Simulation summary

Sc6As3Se2S (C2/m) / r²SCAN / average QTAIM charge of Sc 1.65 e / average QTAIM charge of As -1.81 e / average QTAIM charge of Se -1.46 e / average QTAIM charge of S -1.56 e
Rb2NbBr2Cl4 (I4/mmm) / r2SCAN+rVV10 / enthalpy of formation -1.85 eV/atom
Ba4IrAu (I4/mcm) / r²SCAN / volume-normalized absorption cross section of a small nanosphere in water (400–700 nm) 28 μm²/μm³ / volume-normalized absorption cross section of a small nanosphere in water (700–1350 nm) 12 μm²/μm³
Rb2HfF6 (P42/mnm) / r²SCAN / nearest-neighbour bond length d(Hf–F) 2.01 Å / nearest-neighbour bond length d(Rb–F) 2.74 Å
Lu5Sn3 (P63/mcm) / r²SCAN / enthalpy of formation -0.74 eV/atom
V3W2Cr4 (P-3m1) / r²SCAN / ε2^inter(0.5 eV) 66 / ε2^inter(0.75 eV) 53 / ε2^inter(1 eV) 39 / ε2^inter(1.25 eV) 37 / ε2^inter(1.5 eV) 35 / ε2^inter(2 eV) 28
In3Sn (P4/mmm) / r²SCAN / (ρλ)_max (worst transport axis) 8.24 ×10⁻¹⁶ Ω m²
PbBi2O6 (P42/mnm) / HSE06 / calculated SOC-corrected band gap 0.00 eV; vs measured: PbBi2O6 (PbSb2O6 type, P-31m): optical gap = 1.92 eV (diffuse reflectance)
KHgInCl6 (P-31c) / r2SCAN+rVV10 / density-of-states mass of conduction electrons 0.63 m_0 / Nc at 300 K 1.3e+19 cm⁻³ / splitting between the lowest and second-lowest conduction bands 0.24 eV / valence-band hole effective mass 10 m_0 / hole DOS effective mass 20 m_0 / effective DOS Nv (T = 300 K) 2.3e+21 cm⁻³
Y3Au7Si4 (C2/m) / r²SCAN / CIE L* 79 / CIE a* -1 / yellowness (b*) 2 / CIELAB chroma 2
NaSrCeBr6 (P-31c) / r2SCAN+U shifted to the HSE06 gap / photon energy hν at the 1 per micron onset of direct absorption 6.15 eV / calculated absorption onset energy minus bandgap 1.32 eV / photon energy hν at the 10 per micron onset of direct absorption 7.06 eV / direct contribution to the absorption coefficient at 589 nm 0.00 per μm / ideal PCE at 0.5 μm absorber thickness (direct transitions only) 0.0 %
Heusler Pd2MnAl (Fm-3m) / r²SCAN / G 41.1 GPa / modulus of elasticity in tension 113 GPa / Poisson coefficient 0.38 / density ρ 8.41 g cm⁻³ / K 155 GPa / universal anisotropy 5.5
baylissite (K2Mg(CO3)2·4H2O) / r2SCAN+rVV10 / density-of-states mass of conduction electrons 0.59 m_0 / Nc at 300 K 1.1e+19 cm⁻³ / splitting between the lowest and second-lowest conduction bands 0.90 eV / valence-band hole effective mass 43 m_0 / hole DOS effective mass 27 m_0 / effective DOS Nv (T = 300 K) 3.4e+21 cm⁻³
LaY(AsO4)2 (I-4) / r²SCAN / G 60.6 GPa / modulus of elasticity in tension 160 GPa / Poisson coefficient 0.32 / density ρ 5.60 g cm⁻³ / K 146 GPa / universal anisotropy 0.45
Ni(IO3)2·2H2O (Pbca) / r2SCAN+rVV10 / V/N 11.8 Å³/atom; vs measured: volume = 12.26 Å³/atom (diffraction)
SrSnSeS (Pmm2) / r2SCAN+rVV10 / Vzz at the Se nucleus 17.5 ×10²¹ V/m² / EFG asymmetry parameter η at the Se site 0.22 / Vzz at the S nucleus -8.32 ×10²¹ V/m² / EFG asymmetry parameter η at the S site 0.60 / S quadrupolar coupling constant CQ (absolute value) 14.0 MHz / max. NQR freq. (S) 7.38 MHz